| crystal | space group | case | method | remark | result | measured |
|---|---|---|---|---|---|---|
| CeNF | P4/nmm | at 600 K | r2SCAN | - | lattice thermal conductivity (a) 5.0 W/(m K); lattice thermal conductivity (b) 5.0 W/(m K); lattice thermal conductivity (c) 2.5 W/(m K) | - |
| LaHBr₂ | P6₃/mmc | - | r2SCAN and r2SCAN+rVV10 | - | static permittivity 7 | - |
| KMgBO3 | P213 | electrons | r2SCAN + SOC | - | Seebeck coefficient at 600 K (doping 1e+18 per cm³) -504 μV/K; Seebeck coefficient at 600 K (doping 1e+19 per cm³) -308 μV/K; Seebeck coefficient at 600 K (doping 1e+20 per cm³) -132 μV/K | - |
| Ba₂GaBiO | P2₁/m | calculated at 300 K | r2SCAN+rVV10 | - | frequency below which heat is carried (50%) 33 cm-1; frequency below which heat is carried (90%) 80 cm-1 | - |
| Na₂LiAlF₆ | P2₁/c | calculated at 300 K | r2SCAN | - | frequency below which heat is carried (50%) 67 cm-1; frequency below which heat is carried (90%) 303 cm-1 | - |
| Ti₆O | P3̄1m | calculated at 600 K | r2SCAN | - | frequency below which heat is carried (50%) 131 cm-1; frequency below which heat is carried (90%) 209 cm-1 | - |
| Zr6Co7Al16 | Fm-3m | - | r2SCAN | - | zero point swelling 0.52 % of volume; volume at 300 K 15.06 Å³/atom; density at 300 K 5.29 g/cm³; static bulk modulus 137 GPa; bulk modulus at 0 K 135 GPa; bulk modulus at 300 K 132 GPa | - |
| Cu₂InAlS₄ | I4̄2m | conduction electrons | HSE06 + SOC | - | highest power factor over relaxation time (300 K) 1.9 ×10¹⁰ W/(m K² s); highest power factor over relaxation time (600 K) 5.1 ×10¹⁰ W/(m K² s); highest power factor over relaxation time (900 K) 12 ×10¹⁰ W/(m K² s) | - |
| Sm₃OsO₇ | Cmcm | - | r2SCAN | - | volume 14 Å³/atom | volume = 13.45 Å³/atom (diffraction) |
| lithium formate monohydrate (CH₃LiO₃) | - | - | r2SCAN+rVV10 and r2SCAN | - | electron Frohlich coupling 5.08; electron polaron binding 439 meV; electron polaron mass 14 m_e; hole Frohlich coupling 9.30; mean longitudinal polar phonon 80 meV | - |
| molybdenum disulphide (MoS₂) | P6̄m2 | - | HSE06 + SOC | - | undoped conductivity over relaxation time (900 K) 0.00020 ×10¹⁸ per Ω m s | - |
| KBrF6 | R-3m | electrons | r2SCAN + SOC | The electrons are so heavy that they may hop rather than move in bands, which the calculation assumes | Seebeck coefficient at 900 K (doping 1e+18 per cm³) -838 μV/K; Seebeck coefficient at 900 K (doping 1e+19 per cm³) -640 μV/K; Seebeck coefficient at 900 K (doping 1e+20 per cm³) -442 μV/K; Seebeck coefficient at 900 K (doping 1e+21 per cm³) -241 μV/K | - |
| ZnTe | F-43m | electrons | HSE06 + SOC | - | highest power factor over relaxation time (with a coefficient of at least 100 microvolt per K, 300 K) 1.4 ×10¹⁰ W/(m K² s) | - |
| Pb2WO5 | C2/m | electrons | HSE06 + SOC | - | highest power factor over relaxation time (300 K) 6.2 ×10¹⁰ W/(m K² s); highest power factor over relaxation time (600 K) 14 ×10¹⁰ W/(m K² s); highest power factor over relaxation time (900 K) 19 ×10¹⁰ W/(m K² s) | - |
| Ba2CaGa2P4 | C2/m | - | r2SCAN + SOC | The undoped crystal's own electrons and holes change the coefficient by 10 μV/K or more up to 10¹⁹ per cm³ at 600 K and up to 10²⁰ at 900 K, and the second set's often at heavier doping and lower temperature too. Those values, of which some even have their sign reversed, hang on the gap, and on giving electrons and holes the same relaxation time. r2SCAN usually makes a gap too narrow. HSE06 gives these bands a gap of 0.86 eV | undoped Seebeck coefficient (best conducting, 300 K) -535 μV/K; undoped Seebeck coefficient (best conducting, 600 K) -341 μV/K; undoped Seebeck coefficient (best conducting, 900 K) -266 μV/K; undoped Seebeck coefficient (second, 300 K) 397 μV/K; undoped Seebeck coefficient (second, 600 K) 337 μV/K; undoped Seebeck coefficient (second, 900 K) 316 μV/K | - |
| CaZr₂IrO₈ | Cmmm | - | r2SCAN and HSE06 | - | highest polar longitudinal frequency 805 cm-1 | - |
| Y₃BiO₃ | C2/m | - | HSE06 + SOC | - | undoped carriers of each sign (600 K) 3.2e+17 per cm³; undoped carriers of each sign (900 K) 5e+18 per cm³ | - |
| YRu₂Al₂B | P4/mmm | - | r2SCAN | - | superconducting gap 0.039 meV; London penetration depth 59 nm; coherence length 1800 nm; Sommerfeld coefficient with phonon enhancement 8.2 mJ/(K² mol of formula units); states of both spins at Fermi level 0.42 per eV per atom; plasma energy 3.9 eV | - |
| cadmium diarsenide (CdAs₂) | Pna2₁ | calculated at 600 K | r2SCAN+rVV10 | - | lattice thermal conductivity 2.0 W/(m K); isotopically pure lattice thermal conductivity 2.0 W/(m K); lattice thermal conductivity in 100 nm grains 1.2 W/(m K); lattice thermal diffusivity 1.4 mm²/s; isochoric heat capacity 1.51 MJ/(m³ K); heat capacity weighted anharmonic linewidth percent of frequency 3.6 | - |
| melilite-type La₂Be₂GeO₇ | - | calculated at 300 K | r2SCAN | - | lattice thermal conductivity within one 100 nm grain (a) 4.0 W/(m K); lattice thermal conductivity within one 100 nm grain (b) 4.0 W/(m K); lattice thermal conductivity within one 100 nm grain (c) 3.4 W/(m K) | - |
| AgAuS₂ | C2/m | - | r2SCAN+rVV10 | may be too low, without LO-TO splitting | highest phonon frequency 343 cm-1 | - |
| MgAlBO4 | Pnma | - | r2SCAN | - | rms displacement along one axis at 298 K (Mg) 0.065 Å; rms displacement along one axis at 298 K (Al) 0.058 Å; rms displacement along one axis at 298 K (B) 0.060 Å; rms displacement along one axis at 298 K (O) 0.061 Å | - |
| calcium selenite (CaSeO₃) | P2₁/c | calculated at 600 K | r2SCAN | - | lattice thermal conductivity within one 100 nm grain (a) 1.1 W/(m K); lattice thermal conductivity within one 100 nm grain (b) 1.8 W/(m K); lattice thermal conductivity within one 100 nm grain (c) 1.6 W/(m K) | - |
| strontium metavanadate (SrV₂O₆) | Pnma | - | r2SCAN | - | thermal pressure at 300 K (a) 2.6 MPa/K; thermal pressure at 300 K (b) 3.3 MPa/K; thermal pressure at 300 K (c) 2.3 MPa/K | - |
| MgGeO3 | Pbca | - | HSE06 | - | electronic permittivity 2.99; refractive index 1.73; birefringence 0.016; reflectance below the gap 0.071; electronic polarisability 5.37 Å³ per formula unit | MgGeO3 (phase not stated): refractive index = 1.755 (at 589 nm, middle principal value) |
| palladium selenite (PdSeO₃) | Pnma | calculated at 600 K | r2SCAN | - | cubic forces at classical thermal displacements percent of harmonic 23; four phonon percent of heat carrying phonons scattering 25; tunnelling percent of conductivity 12 | - |
| Ag₃Ni(PO₄)₂ | C2/m | - | r2SCAN+U | has imaginary modes; may be too low, without LO-TO splitting | highest phonon frequency 1067 cm-1 | - |
| NaGaH₃BP₂O₁₀ | C2/c | conduction electrons | HSE06 + SOC | - | Seebeck coefficient at 900 K (doping 1e+18 per cm³) -552 μV/K; Seebeck coefficient at 900 K (doping 1e+19 per cm³) -355 μV/K; Seebeck coefficient at 900 K (doping 1e+20 per cm³) -172 μV/K | - |
| WMoSe2S2 | P-3m1 | at 300 K | r2SCAN+rVV10 | - | median free path (heat carriers) 220 nm; median speed (heat carriers) 2.9 km/s; median lifetime (heat carriers) 56 ps | - |
| neodymium aluminate perovskite | R3̄c | hole-type charge carriers | r2SCAN + SOC | - | Seebeck coefficient at 900 K (doping 1e+18 per cm³) 866 μV/K; Seebeck coefficient at 900 K (doping 1e+19 per cm³) 668 μV/K; Seebeck coefficient at 900 K (doping 1e+20 per cm³) 470 μV/K; Seebeck coefficient at 900 K (doping 1e+21 per cm³) 275 μV/K | - |
| barium platinate (BaPtO₃) | P6₃mc | - | r2SCAN | - | mean phonon frequency (Ba) 91 cm-1; mean phonon frequency (Pt) 192 cm-1; mean phonon frequency (O) 437 cm-1 | - |
| ErAgS₂ | I4₁md | - | r2SCAN + SOC | - | undoped Seebeck coefficient (a, 900 K) 59 μV/K; undoped Seebeck coefficient (c, 900 K) -758 μV/K | - |